Computed values

- Co8N (space group Fm-3m, no. 225), +1.5% shear strain between [001] and [110]: SevenNet-0 (machine-learned potential) (remark: without LO-TO splitting) top zone-centre optical mode 472 cm-1
- B1 TiC, +0.75% uniaxial strain along [001]: DFT (LDA) volume per atom 9.7 Å3/atom [experiment: unstrained TiC (Fm-3m): volume 10.13 Å³/atom (diffraction)]